Simulation summary

| crystal | symmetry | system | method | remark | result | experimental value |
|---|---|---|---|---|---|---|
| rhombohedral ordered ZnS0.2Se0.6Te0.2 | #160 | arsenic substituting for sulfur, 1 out of 4 | r²SCAN+D4 | - | energy of substitution 2.0 eV | - |
| hexagonal UPtGa | #189 | silicon substituting for gallium, 16.7% Si-doped | PBEsol+SOC | - | density of states within about 0.4 eV of the Fermi energy 1.706 states/eV per atom; total magnetic moment per cell 10.58 Bohr magnetons; largest on-site spin moment 1.660 Bohr magnetons; maximum on-site orbital magnetic moment (absolute value) 1.856 Bohr magnetons | - |
| (010) orthorhombic Mn2Pt6Ni surface | #69 | 11.3 Å thick | hybrid DFT (HSE06) | not the ground state; doubtful | work function φ 5.4 eV | - |
| tetragonal Ca4Pd2N | #139 | neutral nitrogen self-interstitial, calculated in a cell of 35 atoms | hybrid DFT (HSE06) | - | density of states within about 0.4 eV of the Fermi energy 0.301 states/eV per atom | - |
| cubic Mo6PtGa | #200 | neutral molybdenum-on-gallium antisite, calculated in a cell of 32 atoms | r²SCAN-L | - | density of states within about 0.4 eV of the Fermi energy 0.733 states/eV per atom | - |
| triclinic CsSnGaF6 | #1 | neutral interstitial hydrogen atom, 27-atom simulation cell, with respect to the elemental phases | DFT (PBEsol) | - | formation energy E_f 1.7 eV | - |
| (100) orthorhombic MoNi5 surface | #65 | 5.3 Å thick | hybrid DFT (HSE06) | doubtful: it includes the strain energy of another functional's geometry | γ_surf 2.6 J/m² | - |
| γ-Ti3O5 | C2/c | P substituting for O (site 1 of 3), 1 in 20 | DFT (LDA) | - | density of states within about 0.4 eV of the Fermi energy 0.645 states/eV per atom | - |
| V3N2 | R-3c | neutral V vacancy, 40-atom cell | hybrid DFT (HSE06) | - | density of states within about 0.4 eV of the Fermi energy 0.368 states/eV per atom | - |
| cubic ZrNi4Ga | #216 | - | r²SCAN-L | - | density of states within about 0.4 eV of the Fermi energy 0.846 states/eV per atom | - |
| KSnBr3 | Cmcm | - | DFT (LDA) | - | hole conductivity effective mass (directional harmonic mean) 0.558 mₑ | - |
| orthorhombic Ba2CuF6 | #64 | neutral vacant fluorine site (5-fold site), 36-atom simulation cell, with respect to the elemental phases | DFT (PBEsol) | - | formation energy E_f 3.2 eV | - |
| tetragonal FeCo2PtN | #123 | neutral iron-on-platinum antisite, calculated in a cell of 30 atoms | DFT (r2SCAN) | - | mean outward NN displacement Δr around the defect -0.051 Å; largest host-atom relaxation distance 0.074 Å | - |
| tetragonal BaGa3Al4 | #123 | lanthanum substituting for barium, 1 out of 4 | hybrid DFT (HSE06) | - | energy of substitution -0.3 eV | - |
| (11-20) trigonal GaAlNP surface | #156 | 7.0 Å thick | HSE06+D3(BJ) | - | computed direct gap Eg,dir 2.022 eV | - |
| rhombohedral CoGe | #166 | - | hybrid DFT (HSE06) | - | net magnetization 0.5 μ_B/atom | - |
| La2Zn4SnGe3 | C222 | Al substituting for Ge (4-fold site), 1 in 9 | HISS | - | density of states within about 0.4 eV of the Fermi energy 0.305 states/eV per atom | - |
| (110) tetragonal VN surface | #109 | 4.7 Å thick | hybrid DFT (HSE06) | - | computed band-gap energy 0.8 eV | bulk VN (NaCl type, Fm-3m): band gap 0 eV (a metal, no gap) |
| (11-20) trigonal YCu2As2 surface | #164 | 4.0 Å thick | hybrid DFT (HSE06) | - | density of states within about 0.2 eV of the Fermi energy 0.465 states/eV per atom | - |
| monoclinic HfS3 | #11 | - | DSH | - | computed largest energy gap near the Fermi level 2.280 eV; computed ε(lowest unoccupied) − ε(highest occupied) 2.280 eV | band gap 2.45 eV (monoclinic P2_1/m, single crystal, UV-VIS absorption) |
| (010) monoclinic Sr3Ir2Ga4 surface | #12 | 8.9 Å thick | HSE12s | doubtful: it includes the strain energy of another functional's geometry | γ_surf 0.9 J/m² | - |
| (010) monoclinic InGaNAs surface | #8 | 3.7 Å thick | hybrid DFT (HSE06) | - | IP 5.7 eV | - |
| (11-20) hexagonal ZrIrAs surface | #187 | 8.7 Å thick | DFT (PBEsol) | - | γ_surf 2.0 J/m² | - |
| monoclinic ordered In0.6Al0.4P0.8Sb0.2 | #8 | neutral vacant indium site (site 3 of 3), calculated in a cell of 30 atoms | hybrid DFT (HSE06) | doubtful | computed largest energy gap near the Fermi level 0.636 eV; total magnetic moment per cell 1 Bohr magnetons | - |
| Zr2N | I41/amd | As substituting for N, 1 in 10 | hybrid DFT (HSE06) | - | density of states within about 0.4 eV of the Fermi energy 0.337 states/eV per atom | - |
| orthorhombic Sc2CrSbO8 | #65 | neutral antimony-on-scandium antisite, calculated in a cell of 24 atoms | DFT (LDA) | doubtful | computed largest energy gap near the Fermi level 0.370 eV | - |
| Ca2Ir2Al3 | C2/m | neutral Ca vacancy, 28-atom cell, from the pure elements | DFT (PBEsol) | - | formation energy E_f 3.0 eV | - |
| Co3Pd | Pm-3m | (111) surface, 4.1 Å film | DFT (r2SCAN) | - | computed band-gap energy 0.0 eV | - |
| Sc2SiSe | R-3m | (11-20) surface, 5.7 Å film | DFT (PBEsol) | - | γ_surf 1.5 J/m² | - |
| monoclinic ordered SnSe0.5S0.5 | #6 | - | hybrid DFT (HSE06) | doubtful: it includes the strain energy of another functional's geometry | energy of mixing ΔE_mix (reference states: SnSe and SnS, both in space group Cmcm) 3.009 meV/atom | - |
| cubic MnFeRhSi | #216 | - | PET-OMat-S (machine-learned potential) | doubtful: the cell and its end members may not have kept one structure | energy of mixing ΔE_mix (reference states: MnFe2Si and MnRh2Si, both in space group Fm-3m) 35.08 meV/atom | - |
| (001) orthorhombic ScAu2Si surface | #63 | 13.9 Å thick | LDA (VWN) | doubtful: it includes the strain energy of another functional's geometry | γ_surf 1.7 J/m² | - |